Calculated properties

Q: What does r²SCAN give for tetragonal rutile SnO2?
A: The calculated smallest direct gap is 1.77 eV.
As measured, SnO2 (P42/mnm) has a band gap of 3.6 eV (bulk).

Q: What does LC-ωPBE give for In2Zn2S5 in R3m (structure from r2SCAN with the rVV10 vdW correction)?
A: The calculated smallest direct gap is 5.32 eV.
When it is measured, the band gap is 2.7 eV (IIIa, 300 K, direct, E perpendicular to c, absorption).

Q: What does HSE give for MnPSe3 in R-3?
A: The calculated smallest direct gap is 2.59 eV.
Experimentally, it has a band gap of 2.5 eV.

Q: What does HSEsol give for Zn3P2S8 in P-4n2?
A: The calculated smallest direct gap is 3.39 eV.
Experiment gives it a band gap of 3.12 eV (optical).

Task: estimate the G0W0@PBE result for columbite-type Nb2CaO6 (geometry optimized with r2SCAN).
Answer: calculated smallest direct gap 5.78 eV

Q: What does G0W0@PBE give for 1T-ZrSe2 in P-3m1 (structure from r2SCAN with the rVV10 vdW correction)?
A: The calculated smallest direct gap is 2.02 eV.
In the lab, it shows a smallest direct gap of 1.61 eV.

Q: What does r²SCANh give for Ag7AsS6 in P213?
A: The calculated smallest direct gap is 1.49 eV.

Task: estimate the PBE+D3 result for Li2O in Fm-3m.
Answer: calculated smallest direct gap 5.74 eV

Task: estimate the r²SCANh result for YbCl2 in Pbca.
Answer: calculated smallest direct gap 2.51 eV

Q: What does LAK give for marcasite-type RuP2 in Pnnm?
A: The calculated smallest direct gap is 1.21 eV.

Task: estimate the B3LYP result for bixbyite Y2O3.
Answer: calculated smallest direct gap 6.02 eV
When it is measured, the band gap is 5.6 eV (approximate).

Q: What does HSE give for CdBiO2Cl in P2_1/m?
A: The calculated smallest direct gap is 4.29 eV.